Computed values

## K2TlTaS4 (P-421c, No. 114), nonmagnetic calculation
r2SCAN+rVV10 results
volume: 28.2 Å^3/atom

## SrPr2Sc2O7 (I4/mmm, No. 139)
r2SCAN results
volume: 14.1 Å^3/atom

## CsTlWO4 (C2/m, No. 12)
r2SCAN results
volume: 24.0 Å^3/atom

## Cs2W2O7 (P-3m1, No. 164)
r2SCAN results
volume: 26.8 Å^3/atom

## Ca3Ni6RuB2 (R-3m, No. 166)
r2SCAN results
volume: 13.5 Å^3/atom

## Cd2P3I (C2/c, No. 15)
r2SCAN results
volume: 24.2 Å^3/atom
experimental value: Cd2P3I (Cc): volume 23.74 Å³/atom (diffraction)

## Th2Al (I4/mcm)
r2SCAN results
volume: 28.2 Å^3/atom

## Sr2TaCu3P4 (P42/mcm)
r2SCAN results
volume: 19.4 Å^3/atom

## Ca3Co2O6 (R-3c, No. 167)
r2SCAN results
volume: 11.1 Å^3/atom

## Nb2BP (P63/mmc)
PBE results
volume: 14.2 Å^3/atom

## Na2Tl (Cmcm, No. 63)
r2SCAN results
volume: 27.9 Å^3/atom
experimental value: Na2Tl (C2221): volume 30.14 Å³/atom (diffraction)

## Sc3PbC (Pm-3m)
PBEsol results
volume: 18.3 Å^3/atom